First-principles data

Rb$_{2}$PbCd$_{2}$S$_{4}$ [C2/m]
functional: HISS
volume per atom: 28.6 Å³ per atom

ZnSi [R-3m]
functional: GGA-PBEsol
density of states within about 0.2 eV of the Fermi energy: 0.360 states/eV per atom
Drude ħω_p (rms average over x, y and z): 11.95 eV
Drude plasma frequency for light polarized in the basal plane: 12.15 eV
Drude ħω_p (c-axis component): 11.54 eV
bulk resistivity × MFP, directional mean: 5.251 10⁻¹⁶ Ω m²
in-plane ρλ product: 5.059 10⁻¹⁶ Ω m²

TiN [P$\bar{6}$m2]
functional: LDA
volume per atom: 9.3 Å³ per atom
experiment: TiN (Fm-3m): volume = 9.51 Å³/atom (diffraction)

Sn$_{2}$TiS$_{3}$Se$_{3}$ [P3m1]
functional: LDA
remark: doubtful: the gap is so narrow that the bands may be crossed or inverted
calculated E$_{g}$ (direct): 0.225 eV